{"compound": "2H delafossite CuAlO2", "method": "HSE", "volume [Å³ per atom]": 10, "measured": "volume 9.99 Å³/atom (diffraction)"}
{"compound": "BaSb2O6", "space_group": "P4/mmm", "system": "+2% biaxial strain in the (001) plane, other dimensions held", "method": "HSE", "lowest optical phonon at the zone centre (negative if imaginary) [cm⁻¹]": 119.5}
{"compound": "RhCuTe4", "space_group": "P2/m", "method": "r²SCAN", "volume [Å³ per atom]": 26}
{"compound": "trigonal AgC2N3", "space_group": "P3121", "system": "uniaxially strained by +1% along [1-100]", "method": "r²SCAN", "remark": "doubtful: two programs disagree under PBEsol", "volume [Å³ per atom]": 14, "measured": "unstrained AgC2N3 (Pnma): volume 14.53 Å³/atom (diffraction)"}
{"compound": "CsKCa2P2", "space_group": "P4mm", "method": "LDA", "volume [Å³ per atom]": 31}
{"compound": "NbCo2B2", "space_group": "Fmmm", "method": "WC", "density of states within about 0.4 eV of the Fermi level [states/eV per atom]": 0.627}
{"compound": "TlCu3SeS", "space_group": "C2/m", "method": "HSE", "remark": "doubtful: the cell and its end members may not have kept one structure", "energy of mixing from TlCu3Se2 and TlCu3S2 in the C2/m structure [meV/atom]": 7.687}
{"compound": "BaCuAuF6", "space_group": "C2", "method": "HSE03", "remark": "without LO-TO splitting", "highest zone-center phonon frequency [cm⁻¹]": 554}
{"compound": "SiC", "space_group": "P3m1", "system": "uniaxially strained by -3% along [11-20]", "method": "r²SCAN", "lowest optical phonon at the zone centre (negative if imaginary) [cm⁻¹]": 169.0}
{"compound": "Ca3La2", "space_group": "R-3m", "system": "at 8 GPa", "method": "HSE", "density of states within about 0.2 eV of the Fermi level [states/eV per atom]": 0.877}
{"compound": "Ge5SSe2Te2", "space_group": "I4mm", "method": "r2SCAN+SOC", "formation energy [eV per atom]": -0.1}
{"compound": "Ti2Cu2Si2AsP", "space_group": "P4mm", "method": "HSE", "elastic constant C33 [GPa]": 199.2, "elastic constant C44 [GPa]": 84.36, "Poisson's ratio (Hill average)": 0.239, "longitudinal speed of sound in a polycrystal [km/s]": 6.747, "transverse speed of sound in a polycrystal [km/s]": 3.950, "elastic Debye temperature [K]": 540.9}
{"compound": "ZrPt2S3Se3", "space_group": "P3m1", "method": "rVV10", "bulk modulus [GPa]": 47}
{"compound": "In6NP2As3", "space_group": "P3m1", "method": "PET-OMAD-S (machine-learned potential)", "elastic constant C44 [GPa]": 23.50, "Poisson's ratio (Hill average)": 0.316, "Vickers hardness (empirical estimate) [GPa]": 3.975, "longitudinal speed of sound in a polycrystal [km/s]": 4.226, "transverse speed of sound in a polycrystal [km/s]": 2.194, "elastic Debye temperature [K]": 249.9}
{"compound": "RbIrTe2", "space_group": "P-3m1", "method": "PET-OMAD-S (machine-learned potential)", "lowest optical phonon at the zone centre (negative if imaginary) [cm⁻¹]": 62.39, "mean lattice thermal conductivity at 300 K [W/(m K)]": 4.668, "lattice thermal conductivity across the c axis at 300 K [W/(m K)]": 6.290, "lattice thermal conductivity along the c axis at 300 K [W/(m K)]": 1.423, "mean lattice thermal conductivity at 300 K with a single isotope of each element [W/(m K)]": 4.728}
{"compound": "RbLiWO4", "space_group": "I-4", "system": "-3.6% uniaxial strain along [001]", "method": "HSE", "volume [Å³ per atom]": 19}
{"compound": "Mo3TaSe6Te2", "space_group": "P2/m", "method": "r²SCAN", "density of states within about 0.4 eV of the Fermi level [states/eV per atom]": 0.504}
{"compound": "Mo2BGa", "space_group": "P63/mmc", "method": "rev-vdW-DF2", "density of states within about 0.2 eV of the Fermi level [states/eV per atom]": 0.519}
{"compound": "MnRh2Al3", "space_group": "P4/mmm", "method": "GGA-PBEsol", "remark": "without LO-TO splitting", "highest zone-center phonon frequency [cm⁻¹]": 408}
{"compound": "BaSrLaRuO6", "space_group": "R3", "system": "uniaxially strained by -1.5% along [11-20]", "method": "rev-vdW-DF2", "remark": "not the ground state", "net magnetic moment [μB per atom]": 0.3}
{"compound": "ZrSe2", "space_group": "R-3m", "method": "r2SCAN+D3(BJ)", "lattice constant a [Å]": 3.789, "lattice constant c [Å]": 18.98, "density [g/cm³]": 5.260, "mean distance to the nearest neighbour [Å]": 2.690, "shortest distance from Zr to another atom [Å]": 2.690, "measured": "ZrSe2 (hexagonal, P-3m1): density 5.48 g/cm³"}
{"compound": "MgPb2SSe2", "space_group": "Cmc21", "method": "HISS", "calculated band gap [eV]": 1.9}
{"compound": "In3Al2P2As3", "space_group": "R3m", "method": "MACE-MPA-0 (machine-learned potential)", "volume [Å³ per atom]": 26}
{"compound": "B3P2Sb", "space_group": "P3m1", "system": "under biaxial strain of +0.75% in the (0001) plane", "method": "GGA-PBEsol", "volume [Å³ per atom]": 14}